DFT results

With BEEF-vdW, we obtain for Mg6MnO8 in Fm-3m a Voigt–Reuss–Hill shear modulus of 101.0 GPa, a VRH Young's modulus of 243.1 GPa, an elastic modulus C11 of 247.5 GPa, an elastic modulus C12 of 81.25 GPa, an elastic modulus C44 of 115.0 GPa and a highest spin moment of any atom of 2.816 μB. With LDA, we obtain for rhombohedral Sc3YO6 in R-3 a median energy of optical excitations of 7.733 eV. With TM, we obtain for hexagonal Bi2NiPdLa2 in P-6m2 a mean atomic volume of 25.1 Å^3/atom. Calculations on tetragonal Ni2RhTa in P4/mmm with HSE06 yield a Debye temperature from elastic constants of 438.4 K. With BEEF-vdW, we obtain for monoclinic Sn2TiIn3O6 in C2/c a magnetization M of 0.06 μ_B/atom. With PET-MAD-S 1.6 (machine-learned potential), we obtain for BaCaHgAs2 in Cmc21 a lowest q = 0 optical phonon frequency ν_opt (minus sign if imaginary) of 46.23 cm^-1. With rVV10, we obtain for triclinic NiCO5 in P1 (spins up-down-up-down) a highest spin moment of any atom of 1.150 μB and an energy measured from the state obtained with initially parallel spins of 0.675 meV per Ni atom. Calculations on rhombohedral lithium indium oxide (LiInO2) in R-3m with r2SCAN (remark: doubtful) yield a mh* (harmonic average over directions) of 1.797 m0. With PET-OMat-S (machine-learned potential), we obtain for tetragonal MgAg2SiTe4 in I-4 a mean atomic volume of 32.0 Å^3/atom. With LDA, we obtain for monoclinic Au2Li2SeS in C2/m (+0.5% biaxial strain in the (010) plane) a theoretical Eg^dir of 1.979 eV. Calculations on CaBe2Ge2-type Ir2YSi2 (-2.4% uniaxial strain along [001]) with revTPSS yield a theoretical bandgap of 0.00 eV. When unstrained Ir2YSi2 (P4/nmm) is measured, the band gap is 0 eV (a metal, no gap). Calculations on orthorhombic C5H5NO3 in Pnma (at 1 GPa) with r2SCAN+D3(BJ) yield a longest C bond length in the first coordination shell of 1.469 Å and a volume change of -5.644 %.